First-principles data

tetragonal FeLaSi in I41md, no. 109 was studied in DFT (PBE), where its cell volume per atom equals 21 Å3/atom. Measurements on ZnS (F-43m) find a highest zone-centre phonon of 277 cm⁻¹ (Raman scattering at room temperature). 4H-zinc sulfide was studied in Stillinger-Weber (force field) (remark: without LO-TO splitting), where its highest optical phonon frequency at Γ equals 474 cm⁻¹. Mg3B2S6 in Pnnm was studied in DFT (PBE), where its cell volume per atom equals 19 Å3/atom. Within DFT (PBEsol), trigonal ordered Ge0.5Si0.5O2 in P321, no. 150 is found to have a cell volume per atom of 17 Å3/atom. rhombohedral SbGaAs2 in R3m, no. 160 was studied in SevenNet-0+D3(BJ) (machine-learned potential), where its minimum optical phonon frequency ω_min at the Γ point (imaginary modes negative) equals 25.61 cm⁻¹. tetragonal NbLaSr2O6 in P4/mmm, no. 123 was studied in DFT-LDA, where its crystal density equals 5.419 g/cm³, its average nearest-neighbour interatomic distance equals 2.223 Å, its unit cell dimension a equals 4.253 Å, its length of lattice vector c equals 8.522 Å and its average nearest-neighbor distance at the 6-coordinate La site equals 2.210 Å. orthorhombic ordered Ga0.25Sc0.75N in Pmm2, no. 25 (at 8 GPa) was studied in SevenNet-l3i5 (machine-learned potential), where its cell volume per atom equals 12 Å3/atom. tetragonal ordered Cd0.8Zn0.2Se in I-4m2, no. 119 (+1.6% axial strain along [001] at fixed cross-section) was studied in DFT (PBEsol), where its hole conductivity effective mass (directional harmonic mean) equals 0.138 m_e, its strain-induced change in total energy equals 1.098 meV per atom and its uniaxial tensile stress (negative in compression) equals 1.082 GPa. Within AM05, WMo3 in P2/m is found to have a DOS within ~0.2 eV of E_F of 0.557 states/eV per atom and a ⟨v_F⟩ of 7.235 10⁵ m/s. tetragonal SnZrTe4 in P-4m2, no. 115 was studied in DFT (PBE), where its formation energy equals -0.3 eV/atom. Within r²SCAN+D3(BJ)-ATM, TiSiO4 in P-421m is found to have a hole conductivity effective mass (directional harmonic mean) of 1.827 m_e, a polycrystalline shear modulus in the Voigt-Reuss-Hill approximation of 158.6 GPa, an isotropic Young's modulus in the Voigt–Reuss–Hill (VRH) scheme of 398.0 GPa, an elastic modulus C11 of 363.1 GPa and an elastic modulus C12 of 204.4 GPa. tetragonal Sn5CuNi4 in P4/m, no. 83 was studied in SevenNet-0 (machine-learned potential), where its formation energy equals 0.0 eV/atom. Measurements on Co2MnSi (Fm-3m) find an ordered moment of 3.6 μB (L21, for Mn). Heusler Co2MnSi in Fm-3m, no. 225 was studied in WC, where its DOS within ~0.2 eV of E_F equals 0.309 states/eV per atom, its ⟨v_F⟩ equals 5.057 10⁵ m/s, its DOS spin polarization near E_F equals 99.07 % and its highest spin moment of any atom equals 2.878 Bohr magnetons. Within PET-OMat-S (machine-learned potential), monoclinic Al2Ga3InN6 in Cm, no. 8 is found to have a bulk modulus B of 166 GPa. orthorhombic CuK2As in Cmcm, no. 63 was studied in optB88-vdW, where its calculated minimum direct energy gap equals 1.321 eV. RuCo5O8 in Cm was studied in r2SCAN meta-GGA, where its total magnetic moment per atom equals 0.1 μ_B/atom.